As measured, Mn7SiO12 (I41/acd) has a = 9.427, c = 18.695 Å (diffraction). With DFT-HSE06, we obtain for braunite (Mn₇SiO₁₂) a lattice constant a of 9.437 Å and a cell parameter along the c axis of 18.657 Å.

In experiments on Sr5Nb4O15 (P-3c1), a = 5.666, c = 22.968 Å (293 K, diffraction). Calculations on Sr₅Nb₄O₁₅ (space group P3̄c1) with r2SCAN0 yield a lattice constant a of 5.637 Å and a cell parameter along the c axis of 22.850 Å.

In the lab, PbCu2O2 (C2/c) shows a = 8.223, b = 8.289, c = 6.015 Å (diffraction, on the paper's own axes). With BLYP, we obtain for PbCu₂O₂ (space group C2/c) a lattice constant a of 8.476 Å, a b-axis length of 8.819 Å, a cell parameter along the c axis of 6.105 Å and an angle between the a and c axes of 131.18 °.

In experiments on Yb2CdS4 (Fd-3m), a = 11.04 Å (spinel). Calculations on Yb₂CdS₄ (space group Fd3̄m) with PBE+D3 yield a lattice constant a of 11.057 Å.

With AM05, we obtain for KEuGeS4 (space group P21) a lattice constant a of 6.637 Å, a b-axis length of 6.612 Å, a cell parameter along the c axis of 8.801 Å and an angle between the a and c axes of 107.20 °.

With r2SCAN+D4, we obtain for inverse spinel magnesium indium sulfide (space group Imma) a lattice constant a of 7.638 Å, a b-axis length of 7.551 Å and a cell parameter along the c axis of 10.695 Å.

When OsAl2 (I4/mmm) is measured, a = 3.162, c = 8.302 Å (MoSi2 type). Calculations on OsAl2 (space group I4/mmm) with r2SCAN+rVV10 yield a lattice constant a of 3.151 Å and a cell parameter along the c axis of 8.297 Å.

Measurements on Nb4AlC3 (P63/mmc) find a = 3.13, c = 24.12 Å. With vdW-DF3-opt2, we obtain for Nb₄AlC₃ MAX phase a lattice constant a of 3.136 Å and a cell parameter along the c axis of 24.211 Å.

In the lab, Ba4Au3Ge20 (Pm-3n) shows a = 10.799 Å (diffraction). Calculations on clathrate-I Ba₄Au₃Ge₂₀ with PBE0 yield a lattice constant a of 10.839 Å.

With revTPSS, we obtain for Cs₂Hg₃I₈ (space group Cm) (remark: it relaxed far from the starting structure) a lattice constant a of 7.633 Å, a b-axis length of 22.538 Å, a cell parameter along the c axis of 8.235 Å and an angle between the a and c axes of 108.65 °.

When Na2O (Fm-3m) is measured, a = 5.55 Å (fluorite, X-ray diffraction). With r2SCAN0, we obtain for Na2O (space group Fm-3m) a lattice constant a of 5.455 Å.

In experiments on ZrS3 (P21/m), a = 5.111, b = 3.618, c = 8.973 Å (powder XRD at room temperature, on the paper's own axes). Calculations on ZrS₃ (zirconium trisulfide) (space group P2₁/m) with optB86b-vdW yield a lattice constant a of 5.134 Å, a b-axis length of 3.623 Å, a cell parameter along the c axis of 8.994 Å and an angle between the a and c axes of 97.17 °.